Computed values

vdW-DF-cx predicts that AuInMn3O8 (Cm) has a formation enthalpy of -1.60 eV per atom.
MACE-MPA-0 (machine-learned potential) gives Pb2SnSSe2 (Immm) a formation enthalpy of -0.51 eV per atom.
GGA-PBEsol gives NiPt6Ga (P4/mmm) a formation enthalpy of -0.23 eV per atom.
GGA-PBEsol predicts that MnRhNiSn (F-43m) has a formation enthalpy of -0.25 eV per atom.
LAK gives magnesium manganite (I41/a) (remark: not the ground state; doubtful: it includes the strain energy of another functional's geometry) a formation enthalpy of -2.42 eV per atom.
DFT-LDA gives CuAl2-type chromium diantimonide (I4/mcm) (FM) (remark: doubtful: it includes the strain energy of another functional's geometry) a formation enthalpy of 0.19 eV per atom.
SevenNet-0 (machine-learned potential) gives CoAg3 (Cmmm) a formation enthalpy of 0.28 eV per atom.
r²SCAN gives Lu2IrCoC2 (Pmmm) (remark: doubtful: it includes the strain energy of another functional's geometry) a formation enthalpy of -0.54 eV per atom.
DFT-LDA gives Ga3Al3N4As2 (Cm) (remark: doubtful: it includes the strain energy of another functional's geometry) a formation enthalpy of -0.60 eV per atom.
r²SCAN predicts that Sn4ZnTe5 (I4/mmm) has a formation enthalpy of -0.23 eV per atom.
RPBE predicts that In3Ga5N8 (P3m1) (remark: doubtful: it includes the strain energy of another functional's geometry) has a formation enthalpy of -0.01 eV per atom.
GGA-PBEsol gives FePt3 (P4/mmm) a formation enthalpy of -0.19 eV per atom. Experimentally, FePt3 (Pm-3m) has a formation enthalpy of -82.78 kJ/mol (high-temperature direct synthesis calorimetry).
PET-OMat-S (machine-learned potential) gives CsPbBr2I (Imma) (C2/m-type ordering) a formation enthalpy of -1.33 eV per atom.
optB86b-vdW gives HfGe (Fm-3m) a formation enthalpy of -0.62 eV per atom.
GGA-PBEsol gives MgCd3Te4 (Cc) a formation enthalpy of -0.48 eV per atom.
GGA-PBEsol predicts that HfGeO4 (P-4m2) has a formation enthalpy of -2.48 eV per atom.